crystal & space group & case & theory & remark & result & measured \\
\hline
AlInSc$_{3}$N$_{5}$ & Imm2 & neutral missing scandium atom (V$_{\mathrm{Sc}}$) (site 3 of 3), 30-site supercell, all Δμ = 0 relative to the elemental phases & LAK & doubtful: it includes the strain energy of another functional's geometry & defect formation enthalpy ΔH$_{f}$ 9.49 eV & - \\
(100)-oriented MgNa$_{2}$Cl$_{4}$ surface & Pbam & 17.2 Å thin film & PET-MAD-S 1.6 (machine-learned potential) & - & γ$_{surf}$ 0.39 J/m^2 & - \\
(001)-oriented CrGeTe$_{2}$ surface & Pnnm & 6.1 Å thin film & DFT-PBE & - & magnetization M 1.00 μB per atom & - \\
low cristobalite (SiO$_{2}$) & - & - & Tersoff (force field) & - & cell volume per atom 15.3 Å³/atom & volume 14.40 Å³/atom (338 K, diffraction) \\
InAlN$_{2}$ & R3m & - & DFT-PBEsol & - & a-axis length 3.298 Å; cell length c 16.37 Å & - \\
(110)-oriented CsCl-type AlRu surface & - & 10.6 Å thin film & DFT-PBEsol & - & work function Φ 4.81 eV & - \\
(100)-oriented BiLiSeTe surface & Pmn2$_{1}$ & 4.5 Å thin film & DFT (LDA) & doubtful: it includes the strain energy of another functional's geometry & γ$_{surf}$ 0.26 J/m^2 & - \\
Ti$_{3}$HfSi$_{3}$Ge & Pm & tantalum incorporated on the titanium sublattice (Ta$_{\mathrm{Ti}}$) (site 3 of 3), 1 in every 12 substituted & r²SCAN+D3(BJ)-ATM & doubtful: it includes the strain energy of another functional's geometry & substitution energy E$_{sub}$ 0.66 eV & - \\